Computed values

Formula & Space group & System & Theory & Remark & Result & measured \\
\hline
Ga6PAs5 & Cm & -3% biaxial strain in the (010) plane, other dimensions held & GLLB-SC & - & calculated lowest direct band-gap energy E$_{dir}$ 1.620 eV & - \\
CO$_2$ & Cmce, #64 & at 0.5 gigapascals & HSE06+D3 & - & calculated lowest direct band-gap energy E$_{dir}$ 8.866 eV; modulus of rigidity (Hill average) 5.45 GPa; VRH-averaged elastic modulus E 14.04 GPa; Poisson's ratio ν$_H$ in the Hill approximation 0.289 & CO2 (Pa-3) at ambient pressure: Poisson's ratio 0.26 (80 K); CO2 (solid, Pa-3) at ambient pressure: Young's modulus 13.12 GPa (80 K) \\
BaZrN$_2$ & R$\bar{3}$m, #166 & - & DFT-HSE06 & doubtful & calculated lowest direct band-gap energy E$_{dir}$ 0.778 eV & BaZrN2 (P4/nmm): smallest direct gap 1.99 eV (298 K, diffuse reflectance) \\
Mg2NiPdO6 & R3 & - & DFT-PBEsol & - & calculated lowest direct band-gap energy E$_{dir}$ 1.270 eV & - \\
AlSbSiS & P3m1, #156 & - & r²SCAN+D3(BJ) & - & calculated lowest direct band-gap energy E$_{dir}$ 1.254 eV & - \\
Rb$_2$PdHg$_2$Cl$_8$ & C2/m, #12 & - & DFT-PBEsol & - & calculated lowest direct band-gap energy E$_{dir}$ 1.821 eV & - \\
Ba2HfOS3 & Immm & -1% biaxial strain in the (001) plane & MN15-L & - & calculated lowest direct band-gap energy E$_{dir}$ 2.122 eV & - \\
C$_6$H$_9$NO$_4$S & P2$_1$/c, #14 & - & GW (G0W0 from PBE) & - & calculated lowest direct band-gap energy E$_{dir}$ 6.167 eV & - \\
C$_{12}$H$_{12}$N$_2$Te$_2$ & P$\bar{1}$, #2 & at 3 gigapascals & r²SCAN+rVV10 & - & calculated lowest direct band-gap energy E$_{dir}$ 1.362 eV & - \\
Pb$_2$GeCl$_6$ & R$\bar{3}$m, #166 & - & rVV10 & - & calculated lowest direct band-gap energy E$_{dir}$ 2.511 eV & - \\
La$_2$Mo$_4$O$_{15}$ & P2$_1$/c, #14 & (001) in-plane biaxial strain of +1% & DFT-HSE06 & - & calculated lowest direct band-gap energy E$_{dir}$ 4.744 eV & - \\
Ca$_3$GeO$_5$ & P$\bar{4}$3m, #215 & under biaxial strain of -1.5% in the (001) plane, other dimensions fixed & DFT-HSE06 & - & calculated lowest direct band-gap energy E$_{dir}$ 4.258 eV; ΔE vs. the undeformed cell 5.131 meV per atom; mean in-plane stress σ$_∥$ (positive = tensile) -3.516 GPa & - \\
CN & Pnnm, #58 & at 16 gigapascals & HSE12s & - & calculated lowest direct band-gap energy E$_{dir}$ 6.591 eV; hole effective mass (harmonic mean over directions) 0.635 m0 & - \\
m-ZrO$_2$ & - & applied [100]–[010] shear of +6.75% & MN15 & - & calculated lowest direct band-gap energy E$_{dir}$ 7.090 eV & unstrained ZrO2 (monoclinic, P21/c): smallest direct gap 5.3 eV (electron energy loss spectroscopy) \\
W2SSeTe2 & P3m1 & - & N12-SX & doubtful & calculated lowest direct band-gap energy E$_{dir}$ 0.627 eV & - \\
Tl2Al2Se3Te & Pm & - & DSH & - & calculated lowest direct band-gap energy E$_{dir}$ 1.369 eV & - \\